Simulation summary

| compound | symmetry | functional | remark | ω_max(Γ) [cm-1] | experimental value |
|---|---|---|---|---|---|
| BaSr2CoO5 (barium strontium cobalt oxide) | #140 | r2SCAN+U | without LO-TO splitting | 711 | - |
| KH3FPO4 | #14 | r2SCAN | without LO-TO splitting | 3035 | - |
| RbSO4F | P-1 | r2SCAN | without LO-TO splitting | 1295 | - |
| Hg3Se2S | #9 | r2SCAN+rVV10 | without LO-TO splitting | 264 | - |
| YInO3 | Pnma | r2SCAN | without LO-TO splitting | 630 | YInO3 (P63cm): highest zone-centre phonon = 611 cm⁻¹ (powder, 295 K, Raman) |
| Na2TeBr6 | #148 | r2SCAN+rVV10 | without LO-TO splitting | 203 | - |
| CoSbS | #61 | r2SCAN | without LO-TO splitting | 362 | - |
| ordered Ba0.5Ca0.5N2 | #5 | r2SCAN | without LO-TO splitting | 1535 | - |
| Ca6Ge2NF | #225 | r2SCAN | has imaginary modes; without LO-TO splitting | 471 | - |
| NbSbO5 | #15 | r2SCAN | without LO-TO splitting | 912 | - |
| FeZnCu4Ge2S8 | #38 | r2SCAN | without LO-TO splitting | 378 | - |
| TmAsS | #62 | r2SCAN | without LO-TO splitting | 275 | - |
| Zn2ZrF8 (zinc zirconium fluoride) | #12 | r2SCAN | without LO-TO splitting | 626 | - |
| SrHo2CuO5 (strontium holmium copper oxide) | #62 | r2SCAN | has imaginary modes; without LO-TO splitting | 646 | - |
| Na4RuH6 (sodium ruthenium hydride) | #167 | r2SCAN | without LO-TO splitting | 1677 | - |
| AgCo2F6 (silver cobalt fluoride) | #2 | r2SCAN+U | without LO-TO splitting | 432 | - |